DFT results

## hexagonal tungsten carbide, on the lattice of WN
CHGNet 0.3.0 (machine-learned potential) results
lowest zone-center optical phonon frequency (negative if imaginary): 389.2 cm^-1

## Na2Ti2VO7 (space group P21/m)
PBE+U results
lattice parameter along the a axis: 8.527 Å
lattice constant b: 3.839 Å
unit cell dimension c: 9.258 Å
angle β between the conventional lattice vectors a and c: 100.5 degrees

## CdI2-type magnesium bromide, -0.5% biaxial strain in the (0001) plane
PET-OMat-S+D3(BJ) (machine-learned potential) results
volume: 26.1 Å3/atom

## HfSnO4 (space group Pmn21), at 2 GPa
DFT-PBE results
volume: 12.6 Å3/atom

## Ge1 O6 Sn1 Zn2 (space group R3, no. 146), -2.4% biaxial strain in the (0001) plane
PET-OMat-S (machine-learned potential) results
energy difference ΔE with respect to the unstrained lattice: 14.53 meV/atom
mean biaxial stress (tension positive): -8.979 GPa

## Cd6 Hg1 Te7 (space group R3m, no. 160), -1.5% uniaxial strain along [0001]
PET-OMat-S (machine-learned potential) results
energy difference ΔE with respect to the unstrained lattice: 1.140 meV/atom
stress along the uniaxial loading direction (positive for tension): -0.687 GPa

## In2Ga3Al3N8 (space group Pm), -2% biaxial strain in the (001) plane
mBJ results
hole effective mass mh* harmonically averaged over directions: 0.844 m_0

## Cd2 Cl6 Zn1 (space group C2/m, no. 12), +0.8% biaxial strain in the (010) plane
PBE+D3(BJ) results
volume: 24.1 Å3/atom

## WMoTe4 (space group P-6m2)
DFT-HSE06 results
calculated band gap Eg: 1.11 eV

## In3Ga3N4As2 (space group Cm), +1% biaxial strain in the (001) plane
DFT-PBEsol results
DOS near EF (about ±0.4 eV): 0.085 states/eV per atom
mean biaxial stress (tension positive): 1.320 GPa

## sulphur (space group Pm-3m, no. 221)
DFT-PBEsol results
volume: 16.3 Å3/atom
experiment: S (Fddd): volume = 25.76 Å³/atom (298 K, diffraction)

## Al1 Pt3 Zn2 (space group P4/mmm, no. 123)
PW91 results
remark: doubtful: it includes the strain energy of another functional's geometry
enthalpy of formation: -0.72 eV/atom